Simulation summary

Within r2SCAN, ordered GaP0.25As0.25Sb0.5 (P-4m2, No. 115) (remark: without LO-TO splitting) is found to have a highest zone-center phonon of 331 cm-1.
Experiment gives BaBiO3 (C2/m) a highest zone-centre phonon of 570 cm⁻¹ (monoclinic distorted perovskite, Raman scattering). Within r2SCAN, monoclinic BaBiO3 (C2/m, No. 12) (remark: without LO-TO splitting) is found to have a highest zone-center phonon of 515 cm-1.